DFT results

MACE-MPA-0+D3(BJ) (machine-learned potential) predicts that S4SnTi (P3m1) has a polycrystalline shear modulus in the Voigt-Reuss-Hill approximation of 25.80 GPa, a Hill Young's modulus EH of 65.15 GPa, a C11 of 139.7 GPa, a C12 of 39.61 GPa, a C13 of 14.44 GPa and a C33 of 51.88 GPa.

GGA-PBE predicts that ordered Ta0.5Nb0.5N (P-6m2) (ε_[0001] = -1%, uniaxial) (remark: doubtful) has a D(E) averaged from about 0.2 eV below to about 0.2 eV above EF of 0.072 states/eV per atom.

GGA-PBEsol predicts that aluminium antimonide (AlSb) has a calculated lowest direct bandgap of 1.447 eV. When it is measured, the smallest direct gap is 2.3 eV.

PET-OMat-S (machine-learned potential) predicts that La2VRuO6 (P4/mmm) (remark: not the ground state) has a lowest q = 0 optical phonon frequency ν_opt (minus sign if imaginary) of -120.3 cm-1.

r²SCAN predicts that AsBInP (R3m) has a ρ_calc of 4.946 g/cm³, a mean nearest-neighbour distance of 2.209 angstrom, a lattice parameter a of 3.731 angstrom, a unit cell dimension c of 19.34 angstrom and a mean bond length between the P site and its 3 nearest neighbours of 2.234 angstrom.

r²SCAN gives Al6As6GaSb (Cm) an atomic volume of 23.7 Å^3/atom.

PET-OMat-S (machine-learned potential) gives ordered Ru2Ge0.5Si0.5 (P-6) a K0 of 220 GPa.

GGA-PBEsol gives IrMoO5 (Amm2) (+2.4% biaxial strain in the (001) plane, other dimensions held) a D(E) averaged from about 0.2 eV below to about 0.2 eV above EF of 0.314 states/eV per atom, a strain energy Es of 25.16 meV/atom and an average in-plane normal stress (+ tensile, − compressive) of 12.59 GPa.

GGA-PBE gives rhombohedral barium metatitanate (R3m) (at 10 GPa) a lattice parameter a of 5.609 angstrom, a unit cell dimension c of 6.879 angstrom, a ρ_calc of 6.199 g/cm³, a mean nearest-neighbour distance of 2.079 angstrom, a minimum first-shell coordination distance d_min of Ba of 2.765 angstrom and a longest Ba bond length in the first coordination shell of 2.849 angstrom. Measurements on BaTiO3 (R3m) at ambient pressure find a = 5.655, c = 6.955 Å (diffraction). Measurements on BaTiO3 (phase not stated) at ambient pressure find a density of 6.02 g/cm³ (with 0.45 wt% Fe2O3).

GGA-PBE predicts that Pb2BiTaO6 (Amm2) has a calculated bandgap energy of 1.49 eV.

GGA-PBEsol gives B2GaP3 (Cmc2_1) (biaxially strained by +2.4% in the (100) plane) a strain energy Es of 15.86 meV/atom and an average in-plane normal stress (+ tensile, − compressive) of 7.376 GPa.

HSE06@PBE gives ordered AlAs0.5Sb0.5 (F-43m) a calculated bandgap energy of 1.15 eV.